Within HSE06, a vacant lithium site (Va_{Li}) in Ti7LiCs3O16 in P1, No. 1 (remark: further charges may be stable) is found to have an E(+3/−1) - E_VBM of 0.96 eV and an E_CBM - E(+3/−1) of 3.60 eV.
A cobalt atom occupying a titanium lattice site (Co_{Ti}) in Ti4Ag2O9 in C2/m, No. 12 (4i position, fractional coordinates 0.3, 0, 0.61) was studied in r2SCAN with HSE06 band edges, where its ZPL position for electron capture by a center of charge 0 equals 2.30 eV, its relaxation energy for electron capture in charge state 0 equals 0.47 eV, its average phonon energy for electron capture in charge state 0 equals 67 meV, its lower limit on the Huang–Rhys factor for electron capture by a center of charge 0 equals 7.0, its classical energy barrier to non-radiative electron capture by the defect in charge state 0 equals 1.78 eV and its photoluminescence peak energy for radiative recombination of a conduction-band electron with the defect in charge state 0 equals 1.83 eV.
Within r2SCAN+rVV10 with HSE06 band edges, an oxygen atom occupying a sulfur lattice site (O_{S}) in 2H-tin disulfide in P-3m1, No. 164 (in the growth limit that most favours this defect) is found to have a formation energy at the VBM for charge state +2 of 0.67 eV, a formation energy at the VBM for charge state +1 of 0.66 eV and a formation energy at the VBM for charge state 0 of 0.71 eV.
Within HSE06, iron interstitial migration in zircon-type ZrSiO4 (net charge 0, unpaired electrons: 2) is found to have an E_m along [0 0 1] of 0.32 eV.
Within PBE0, a sulfur–tin defect pair (S_{O}–Sn_{Si}) in quartz (silica) in P3221, No. 154 is found to have an E(+1/0) - E_VBM of 1.73 eV.
Within r2SCAN, the (0001) surface of Rh4FeGe2 in R-3m, No. 166 (top layer Rh, then Ge) is found to have a displacement of surface rhodium atoms away from the middle of the slab of -0.11 Å.
Within r2SCAN, the (110) surface of InIrFeTi in F-43m, No. 216 (top layer InIrFeTi, then InIrFeTi) is found to have a displacement of surface iron atoms away from the middle of the slab of -0.14 Å, a displacement of surface iridium atoms away from the middle of the slab of -0.17 Å, a displacement of surface titanium atoms away from the middle of the slab of -0.15 Å and a displacement of surface indium atoms away from the middle of the slab of 0.43 Å.
Within HSE06, a zinc–vacancy defect pair (Zn_{In}–Va_{In}) in ZB indium phosphide (remark: Zn_In–v_In(0) can rearrange into a lower defect; the host may rearrange around Zn_In–v_In(0); Zn_In–v_In can rearrange into a lower defect; v_In(0) can rearrange into a lower defect; the host may rearrange around v_In(0); v_In can rearrange into a lower defect) is found to have a pair binding energy (energy released on pairing) for Fermi level at the valence band maximum of 2.03 eV and a pair binding energy (energy released on pairing) for neutral pair from neutral constituents of 2.03 eV.
Within r2SCAN+rVV10 with HSE06 band edges, a vacant lanthanum site (Va_{La}) in potassium lanthanum sulfide in R-3m, No. 166 (remark: further charges may be stable) is found to have a luminescence band width at 300 K for capture of an electron by the defect with charge -2 of 0.44 eV.
Within HSE06, a fluorine atom occupying a selenium lattice site (F_{Se}) in beta-gallium selenide in P63/mmc, No. 194 is found to have an E(+1/0) - E_VBM of 0.88 eV, an E_CBM - E(+1/0) of 1.00 eV, an E(0/−1) - E_VBM of 0.94 eV and an E_CBM - E(0/−1) of 0.94 eV.
Within HSE06, the (100) surface of InSeF in C2/m, No. 12 (top layer Se, then F, from the bulk band edges) is found to have an electron affinity χ of 4.59 eV.
The (111) surface of Mn2Ba2As2O in C2/m, No. 12 (top layer Mn, then Ba) was studied in r2SCAN, where its displacement of surface manganese atoms away from the middle of the slab equals -0.29 Å.
A disordered solid solution of Fe0.5Ru0.5Si in Pm-3m, No. 221 was studied in r2SCAN, where its ΔE_f equals -0.41 eV/atom.
The (001) surface of La6Ge2Te3Se in C2/m, No. 12 (top layer a half-occupied layer of Se, then La) was studied in r2SCAN+rVV10, where its displacement of surface selenium atoms away from the middle of the slab equals -0.13 Å.
N on O's site next to Zn on In's site in bixbyite In2O3 in Ia-3 was studied in HSE06 (remark: at or just beyond a band edge in HSE06), where its E(−1/−2) - E_VBM equals 2.77 eV and its E_CBM - E(−1/−2) equals -0.17 eV.
Within r2SCAN+rVV10, the (001) surface of C4H16I4N2O2Pb in P21/c, No. 14 (top layer H, then HI) is found to have a displacement of surface hydrogen atoms away from the middle of the slab of 0.13 Å.
Within HSE06, the (001) surface of IrLaO3 in Pnma, No. 62 (top layer 2 O, then O, from the bulk band edges) is found to have an ionization energy of 5.03 eV.
Within r2SCAN+rVV10 with HSE06 band edges, a vacant bromine site (Va_{Br}) in C6H7BrO3 in P212121, No. 19 is found to have a number of unpaired electrons in the +1 charge state of 0.00, a number of unpaired electrons in the 0 charge state of 1 and a number of unpaired electrons in the -1 charge state of 0.00.
A nitrogen atom occupying an oxygen lattice site (N_{O}) in WSrBa2O6 in R-3, No. 148 was studied in r2SCAN with HSE06 band edges, where its luminescence band width at 300 K for capture of an electron by the defect with charge 0 equals 0.76 eV.
Zn2MnTa2O8 in C2/c was studied in r2SCAN+U, where its atomic volume equals 11.5 Å3/atom. In the lab, Zn2MnTa2O8 (C2/c) shows a volume of 11.48 Å³/atom (diffraction).
Within r2SCAN, chalcopyrite BeSiAs2 is found to have a ΔE_f of -0.30 eV/atom.
Within r2SCAN+rVV10, lithium ditellurite in P21/c, No. 14 is found to have an energy cost of exfoliation per unit area (ΔE_exf) of 24.8 meV/Å², a layer exfoliation energy (ΔE_exf) of 39 meV atom⁻¹, an ionisation energy of the monolayer of 6.05 eV and an electron affinity E_EA of the free-standing monolayer of 1.88 eV.
A fluorine atom occupying an oxygen lattice site (F_{O}) in Ba3Si2B6O16 in P-1, No. 2 (2i site, fractional coordinates 0.2, 0.32, 0.99, growth regime where this defect forms most readily) was studied in r2SCAN with HSE06 band edges, where its formation energy at the VBM for charge state +1 equals -2.96 eV, its formation energy at the VBM for charge state 0 equals 2.12 eV and its formation energy at the VBM for charge state -1 equals 6.49 eV.
The (001) surface of Bi2TmO4Cl in P4/mmm, No. 123 (top layer a half-occupied layer of Cl, then Bi, from the bulk band edges) was studied in HSE06 (remark: 4f levels left out), where its ionization energy equals 7.32 eV.